Calculations on tetragonal Sc5In4Ga [P4/mmm] with GGA-PBEsol yield a K0 of 76 GPa.

With LDA, we obtain for a S-on-Se substitution (S_Se) in cubic Na3PSe4 [I-43m] (substitution level 1/16) (remark: doubtful: it includes the strain energy of another functional's geometry) a substitution energy of -0.46 eV.

With HSE06, we obtain for a (001)-oriented surface of orthorhombic HfSn2GeO8 [Immm] (thickness t = 10.0 Å) a valence band maximum below the vacuum level of 8.08 eV.

Calculations on tetragonal Sr2RuCuO6 [I4/m] with r²SCAN (remark: doubtful: it relaxed to a cell whose proportions differ from the given one's by over 8%) yield a DOS near EF (about ±0.2 eV) of 0.458 states/eV per atom, a spin polarisation near the Fermi level of 48.46 %, a polycrystalline shear modulus in the Voigt-Reuss-Hill approximation of 52.20 GPa, a Young's modulus (Voigt–Reuss–Hill average) of 140.6 GPa, a C11 of 257.9 GPa and a C12 of 86.59 GPa.

With HISS, we obtain for a neutral Nb antisite on the Ti site (Nb_Ti) (site 2 of 2) in rhombohedral Ti6NbMoC4 [R3m] (periodic cell with 24 atoms) a DOS near EF (about ±0.4 eV) of 0.466 states/eV per atom.

Calculations on the (010) surface of CuGaSTe [Cc] (4.0 Å film) with r²SCAN yield an EA of 3.53 eV.

Calculations on ZrTaN3 [Pnma] with PBEsol0 yield a theoretical largest energy gap near the Fermi level of 1.030 eV and a theoretical E_gap (HOMO-LUMO) of 1.030 eV.

Calculations on a neutral Nb interstitial in NbWIrO9 [P3] (36-atom cell) with LDA yield a DOS near EF (about ±0.4 eV) of 0.357 states/eV per atom.

Calculations on rhombohedral Sr3In3SnGe2H3 [R3] with PET-OMAD-S+D3(BJ) (machine-learned potential) yield a K0 of 46 GPa.

With HSE06, we obtain for a Pt-on-Si substitution (Pt_Si) in pyrite-type SiN2 (dopant: Pt, 12.5%) an a-axis length of 4.477 Å, an average distance from the dopant site to its 6 nearest neighbors of 2.007 Å and a relative change in volume per atom of 3.953 %.

With BEEF-vdW, we obtain for neutral interstitial C (C_i) in trigonal LaAu2AgAl2 [P-3m1] (vs. pure elements, 24 atoms/cell) (remark: doubtful: it includes the strain energy of another functional's geometry) a formation energy E_f of 1.45 eV.

Calculations on orthorhombic Al5AsTeSe3 [Imm2] with GGA-PBEsol yield a density ρ of 4.723 g cm⁻³, an average distance from each atom to its closest neighbor of 2.642 Å, an a-axis length of 3.825 Å, a unit-cell edge length b of 5.431 Å, a unit cell dimension c of 19.45 Å and an average distance from Se to its 6 nearest neighbors of 2.727 Å.

With vdW-DF-cx, we obtain for a (010)-oriented surface of orthorhombic IrCo5Al6 [Cmmm] (thickness t = 12.1 Å) a DOS near EF (about ±0.2 eV) of 0.503 states/eV per atom.

With WC, we obtain for a Cu-on-Ti substitution (Cu_Ti) in C15 TiCo2 [Fd-3m] (substitution level 1/8) a DOS near EF (about ±0.4 eV) of 1.398 states/eV per atom.

Calculations on HfZr2 [P6/mmm] with r²SCAN+SOC yield a DOS near EF (about ±0.4 eV) of 0.816 states/eV per atom.

Calculations on Sc substituting for Hf in HfCrAl4 [Pmma] (12.5% Sc) with vdW-DF-C09 yield a DOS near EF (about ±0.4 eV) of 0.570 states/eV per atom, a spin polarisation near the Fermi level of -8.81 %, a total magnetic moment per cell of 8.732 μ_B and a largest local magnetic moment (spin contribution) of 1.335 μ_B.

With r²SCAN, we obtain for a (10-10)-oriented surface of rhombohedral Sc3IrO [R-3c] (thickness t = 5.3 Å) a theoretical energy band gap of 0.00 eV.

With r²SCAN+D3(BJ)-ATM, we obtain for a 2D form of trigonal Li2TeCl6 [P-31m] (3L) an EA of 4.39 eV.

Calculations on LaYAuZn [P4mm] with r²SCAN+SOC yield a theoretical energy band gap of 0.00 eV.

With r²SCAN, we obtain for a (100)-oriented surface of orthorhombic LaPtGa2Al [Imm2] (thickness t = 8.5 Å) a surface energy per unit area of 1.30 J m-2.

With vdW-DF3-opt2, we obtain for rhombohedral Hf5N4 [R-3m] a DOS near EF (about ±0.4 eV) of 0.423 states/eV per atom.

With vdW-DF2, we obtain for a neutral Zn self-interstitial (Zn_i) in monoclinic Hg3Zn3S4Se2 [Cm] (vs. pure elements, 36 atoms/cell) (remark: doubtful: it includes the strain energy of another functional's geometry) a formation energy E_f of 1.65 eV.

With r²SCAN+rVV10, we obtain for a sheet of ScSb5Se6Te3 [Cm] (2 layers) (remark: doubtful) a valence band maximum below the vacuum level of 4.15 eV.

Experiment gives CuWO4 (P-1) an ordered moment of 0.67 μB (triclinic cuproscheelite, for Cu). Calculations on triclinic CuWO4 [P-1] with r²SCAN+rVV10 (remark: not the ground state) yield a largest local magnetic moment (spin contribution) of 0.706 μ_B.